Calculated properties

ordered Ga1.5Al0.5O3 (R3, #146), (0001) plane strained biaxially by +1.6%; HSE06@PBE; theoretical band gap E_g: 4.86 eV [measured: Ga1.5Al0.5O3 (alloy, monoclinic beta, C2/m): band gap 5.15 eV (film, XPS energy loss onset)]
CdP2SnS6 (R3); rev-vdW-DF2; theoretical band gap E_g: 1.72 eV
C5N8Si (R-3m, #166); PBE; theoretical band gap E_g: 0.00 eV
ordered GaAs0.4Sb0.6 (R3m, #160), +3% strain along [0001], no Poisson relaxation; PBE+D3; theoretical band gap E_g: 0.00 eV
CCaFKO3 (P-6m2, #187), (0001) plane strained biaxially by -2%; HSE06@PBE; theoretical band gap E_g: 6.23 eV
Ir2O8RuW (Cmmm, #65), (100) plane strained biaxially by -3%, remaining dimensions unchanged; r2SCAN; theoretical band gap E_g: 0.00 eV
CdZnSn4O10 (Amm2), +2% biaxial strain in the (010) plane, other dimensions held; optB88-vdW; theoretical band gap E_g: 0.59 eV
rhombohedral BiFeO3 (R3c), +3% uniaxial strain along [0001]; rSCAN (remark: not the ground state); theoretical band gap E_g: 0.82 eV
CaClF (P63/mmc, #194), (11-20) plane strained biaxially by +2%; LDA; theoretical band gap E_g: 5.16 eV
InBAl2P4 (Pm), on the lattice of InBAl2As4; r2SCAN; theoretical band gap E_g: 1.15 eV
InGa5Sc2N8 (P-42m); r2SCAN+rVV10; theoretical band gap E_g: 2.43 eV
ordered Mg0.5Cd0.5S (P3m1, #156), cell parameters taken from MgCdSe2; WC; theoretical band gap E_g: 1.37 eV